First-principles data

HfSi5N8 (#166) by GFN1-xTB (tight binding) (remark: without LO-TO splitting) → highest phonon wavenumber at q = 0 (without LO–TO splitting) 759 cm⁻¹
ordered In0.25Ga0.75N (#8), (100) in-plane biaxial strain of +1%, no out-of-plane cell relaxation by DFT (PBE) → harmonic average of the effective mass of holes over crystal directions 0.277 m0, E_strain 2.834 meV atom⁻¹, average in-plane stress (σxx + σyy)/2 (tensile > 0) 3.602 GPa
Ga2PAs (P3m1) by DFT-LDA → calculated smallest direct gap 0.746 eV [experimental value: GaP0.5As0.5 (alloy, F-43m): smallest direct gap = 2.04 eV (polycrystal, 1e+17 carriers per cm³, 300 K, electroreflectance)]
ordered Sn0.25Ge0.125Si0.625 (#156) by DFT (PBEsol) → average DOS within approximately ±0.2 eV of the Fermi level 0.219 states/eV per atom
ZrTaNbN3 (Imm2) by DFT-LDA → V/N 10.7 Å3/atom
MgLaTiO4 (I4mm) by r2SCAN meta-GGA → V/N 12.4 Å3/atom
shandite Co3Sn2S2 by HSE06 hybrid DFT → maximum local spin moment 0.517 μ_B [experimental value: ordered moment = 0.269 μB (rhombohedral shandite-type kagome, for Co, 2 K, neutron powder diffraction)]
ZnSnSb2 (I-42d), +1.6% uniaxial strain along [001] by DFT (PBEsol) → V/N 31.2 Å3/atom
Be3Cd2Zn2S7 (R3m), on the lattice of Be3Cd2Zn2Se7 by DFT (PBEsol) → harmonic average of the effective mass of holes over crystal directions 0.625 m0
Cd (#139) by optB88-vdW → average DOS within approximately ±0.2 eV of the Fermi level 0.320 states/eV per atom, mean Fermi speed 13.93 10⁵ m/s, VRH shear modulus G 9.32 GPa, polycrystalline Young's modulus (Hill) 25.95 GPa, Voigt-Reuss-Hill Poisson ratio ν_VRH 0.393 [experimental value: Cd (P63/mmc): shear modulus = 24.132 GPa (cast), Young's modulus = 56 GPa, Poisson's ratio = 0.3 (isotropic)]
ordered Hf0.5Zr0.5S2 (#11) by DFT (PBE) (remark: doubtful: it includes the strain energy of another functional's geometry) → E_form -1.56 eV atom⁻¹
Sn2Ge3Si7 (#8), +3% strain along the [001] axis, no transverse cell relaxation by r2SCAN meta-GGA → mean NN distance 2.443 Å, shortest Si–X distance (X in the first shell) 2.390 Å, longest Si bond length in the first coordination shell 2.550 Å
Ba3HfTi2O9 (Pmm2) by DFT-LDA → calculated smallest direct gap 2.445 eV
MgZn3S2Se2 (P3m1), -2.25% uniaxial strain along [0001] by PBE+D3 → E_strain 3.195 meV atom⁻¹, uniaxial stress σ (positive in tension) -2.080 GPa
SnSSe (#9), -1.6% strain applied along the [010] axis by GLLB-SC → effective mass of electrons 0.34 m0
L12 Pd3Au (Pm-3m), -1% biaxial strain in the (110) plane by r2SCAN meta-GGA → lowest Γ-point phonon frequency excluding acoustic modes (imaginary reported as negative) 121.0 cm⁻¹
Sn2OH2 (#12) by rev-vdW-DF2 → E_form -0.34 eV atom⁻¹
ZnSnO2 (#99) by DFT-LDA → harmonic average of the effective mass of holes over crystal directions 0.976 m0
MnS (P63/mmc), at 6 GPa by DFT (PBE) → magnetization M 0.00 μ_B/atom
NiSBr, sheet by DFT (PBE) → WF 5.42 eV
Hf3GeO8 (#38) by DFT (PBE) (remark: doubtful) → harmonic average of the effective mass of holes over crystal directions 1.619 m0
ordered W0.25Mo0.75O3, sheet, uniaxial strain of +2% in the sheet plane, transverse to the shortest primitive vector by HSEsol → calculated smallest direct gap 1.896 eV
ScNbSe4 (P-6m2) by PBE+D3(BJ) (remark: without LO-TO splitting) → highest phonon wavenumber at q = 0 (without LO–TO splitting) 280 cm⁻¹
ordered Ga0.75In0.25Bi (#8) by MACE-MPA-0 (machine-learned potential) → lowest Γ-point phonon frequency excluding acoustic modes (imaginary reported as negative) 30.41 cm⁻¹